Simulation summary

## C2NH8Br (space group P21/m, #11), germanium incorporated on the nitrogen sublattice (GeN), sublattice concentration 1/4
HSE06+D3 results
calculated largest gap near E_F: 4.100 eV
calculated energy gap between occupied and unoccupied states: 0.579 eV
net magnetic moment of the simulation cell (spin only): 1 μ_B
maximum local spin moment: 0.222 μ_B

## zinc blende ZnS, selenium incorporated on the zinc sublattice (SeZn), sublattice concentration 1/27
HSE06 results
calculated largest gap near E_F: 2.270 eV
calculated energy gap between occupied and unoccupied states: 2.270 eV
observed: undoped ZnS (β, F-43m): band gap 3.6 eV (0 K)

## Zn3S2Te (space group R3m, #160), neutral tellurium monovacancy (VTe), supercell of 24 atoms
r2SCAN0 results
calculated largest gap near E_F: 2.318 eV
calculated energy gap between occupied and unoccupied states: 2.318 eV

## ZnAl2O4 spinel (space group Fd-3m), Te substituting for Zn, 1 in 8
HSE06 results
calculated largest gap near E_F: 2.885 eV
calculated energy gap between occupied and unoccupied states: 2.885 eV

## Rb3CrH6 (space group Fm-3m, #225), cesium incorporated on the rubidium sublattice (CsRb) (12-fold site), sublattice concentration 1/12
HSE06 results
calculated largest gap near E_F: 4.483 eV
calculated energy gap between occupied and unoccupied states: 4.483 eV
net magnetic moment of the simulation cell (spin only): 12 μ_B
maximum local spin moment: 2.416 μ_B

## Zr3WN6 (space group Cmc21), neutral N vacancy (site 3 of 4), 40-atom cell
HSE06 results
calculated largest gap near E_F: 1.823 eV
calculated energy gap between occupied and unoccupied states: 0.000 eV

## FeSi-type RuGe, silver incorporated on the ruthenium sublattice (AgRu), sublattice concentration 1/16
HSE06 results
calculated largest gap near E_F: 0.298 eV
calculated energy gap between occupied and unoccupied states: 0.000 eV
observed: undoped RuGe (B20 cubic, P213): band gap 0.15 eV (ceramic, electrical resistivity)

## BiSO (space group I4/mmm)
HSE06 results
calculated largest gap near E_F: 1.102 eV
calculated energy gap between occupied and unoccupied states: 1.102 eV

## Mg3Zn3S2Te4 (space group Cm, #8)
HSE06 results
calculated largest gap near E_F: 2.213 eV
calculated energy gap between occupied and unoccupied states: 2.213 eV

## BiSbOS2 (space group P4/nmm), P substituting for S (1-fold site), 12.5% P
mTASK results
remark: doubtful
calculated largest gap near E_F: 0.245 eV

## m-lanthanum vanadate, hafnium incorporated on the vanadium sublattice (Hf_V), sublattice concentration 1/4
PBEsol+SOC results
calculated largest gap near E_F: 2.810 eV
calculated energy gap between occupied and unoccupied states: 0.423 eV
observed: undoped LaVO4 (monoclinic monazite, P21/c): band gap 3.5 eV (powder)

## GaBP2 (space group Pm, #6)
TASK results
calculated largest gap near E_F: 1.023 eV
calculated energy gap between occupied and unoccupied states: 1.023 eV

## ferroelectric lithium tantalate (space group R3c, #161), gallium incorporated on the tantalum sublattice (GaTa), 25% Ga doping
HSE06 results
calculated largest gap near E_F: 3.338 eV
calculated energy gap between occupied and unoccupied states: 1.280 eV
net magnetic moment of the simulation cell (spin only): 2 μ_B
maximum local spin moment: 0.642 μ_B
observed: undoped LiTaO3 (R3c): band gap 4.7 eV

## Fr2ScTlBr6 (space group Fm-3m), Cl substituting for Br, 1 in 24
HSE06 results
calculated largest gap near E_F: 4.213 eV
calculated energy gap between occupied and unoccupied states: 4.213 eV

## Th3P4-type hafnium(IV) nitride, magnesium incorporated on the hafnium sublattice (MgHf), sublattice concentration 1/24
HSE06 results
calculated largest gap near E_F: 2.013 eV
calculated energy gap between occupied and unoccupied states: 0.000 eV
observed: undoped Hf3N4 (cubic (c-Hf3N4), I-43d): band gap 1.8 eV

## Ga4PAsSb2 (space group Pmm2), neutral As-on-Ga antisite (next to 2 P and 2 Sb), 32-atom cell
M05 results
calculated largest gap near E_F: 1.423 eV
calculated energy gap between occupied and unoccupied states: 1.423 eV

## NaAgIn2Te4 (space group I-4, #82), potassium incorporated on the sodium sublattice (KNa), sublattice concentration 1/4
r2SCAN+D3(BJ) results
calculated largest gap near E_F: 1.042 eV
calculated energy gap between occupied and unoccupied states: 1.042 eV

## AgGaGeSe4 (space group I-4, #82), indium incorporated on the gallium sublattice (InGa), sublattice concentration 1/5
HSE06 results
calculated largest gap near E_F: 2.149 eV
calculated energy gap between occupied and unoccupied states: 2.149 eV
observed: undoped Ag0.5Ga0.5Ge0.5Se2 (alloy, I-42d): band gap 2.01 eV (UV-Vis diffuse reflectance)

## K3SiTe3 (space group C2/m)
HSE06 results
calculated largest gap near E_F: 2.636 eV
calculated energy gap between occupied and unoccupied states: 2.636 eV

## Ga6PAs5 (space group Pm, #6), tin incorporated on the gallium sublattice (SnGa) (site 3 of 6), sublattice concentration 1/12
HSE06 results
calculated largest gap near E_F: 0.984 eV
calculated energy gap between occupied and unoccupied states: 0.000 eV

## YAuOSe (space group Cmme, #67), hydrogen incorporated on the oxygen sublattice (HO), sublattice concentration 1/8
HSE06 results
calculated largest gap near E_F: 1.092 eV
calculated energy gap between occupied and unoccupied states: 0.000 eV

## MgCdZn6S8 (space group P-42m), neutral S vacancy (next to 1 Mg and 3 Zn), 32-atom cell
DD-r2SCANH results
calculated largest gap near E_F: 3.320 eV
calculated energy gap between occupied and unoccupied states: 3.320 eV

## α-vanadium(V) oxide, bismuth incorporated on the vanadium sublattice (Bi_V), sublattice concentration 1/8
PBEsol results
calculated largest gap near E_F: 1.220 eV
calculated energy gap between occupied and unoccupied states: 1.220 eV
observed: undoped V2O5 (Pmmn): band gap 2.34 eV

## osmium disilicide (space group Cmce, #64), iridium incorporated on the osmium sublattice (IrOs) (site 1 of 2), sublattice concentration 1/16
optB88-vdW results
calculated largest gap near E_F: 0.547 eV
calculated energy gap between occupied and unoccupied states: 0.000 eV
observed: undoped OsSi2 (Cmce): band gap 1.4 eV (approximate, from intrinsic conduction, high-temperature resistivity)